Simulation summary

Crystal & Space group & System & Functional & Remark & Highest phonon wavenumber at q = 0 (without LO–TO splitting) [cm-1] & experimental value \\
\hline
YScN2 & C2/m & -0.8% uniaxial strain along [100] & DFT (PBEsol) & without LO-TO splitting & 610 & - \\
cubic Al1 Ba2 O6 Ta1 & No. 225 & - & DFT (PBEsol) & without LO-TO splitting & 780 & - \\
rhombohedral Pb7 Si3 & No. 160 & - & SevenNet-l3i5 (machine-learned potential) & without LO-TO splitting & 426 & - \\
monoclinic ordered AlP$_{0.5}$As$_{0.5}$ & No. 8 & - & PET-OMat-S+D3(BJ) (machine-learned potential) & without LO-TO splitting & 435 & - \\
orthorhombic Nb1 O4 Sc1 & No. 65 & on the lattice of GaNbO4 & DFT (PBEsol) & without LO-TO splitting & 885 & - \\
cubic Au1 Rb1 & No. 221 & - & CHGNet 0.3.0 (machine-learned potential) & without LO-TO splitting & 51 & - \\
rutile SnO$_2$ & No. 136 & - & MACE-MPA-0 (machine-learned potential) & without LO-TO splitting & 706 & highest zone-centre phonon 779.5 cm⁻¹ (rutile, powder, 80 K, Raman spectroscopy) \\
tetragonal O2 Zr1 & No. 137 & +2.4% uniaxial strain along [001], other dimensions held & RPBE & without LO-TO splitting & 607 & unstrained O2 Zr1 (tetragonal, P42/nmc): highest zone-centre phonon 648 cm⁻¹ (powder, Raman spectroscopy) \\
Cl3 Y1 & - & atomically thin sheet & PET-OMAD-S (machine-learned potential) & without LO-TO splitting & 299 & - \\
tetragonal Ca1 O2 S1 Ti1 & No. 123 & - & MACE-MPA-0 (machine-learned potential) & without LO-TO splitting & 406 & - \\
S1 Se1 W1 & - & atomically thin sheet, +1% biaxial strain in its plane & Stillinger-Weber (force field) & without LO-TO splitting & 483 & - \\
L12 Pt$_3$Ag & No. 221 & +0.5% biaxial strain in the (110) plane & DFT (PBEsol) & without LO-TO splitting & 205 & - \\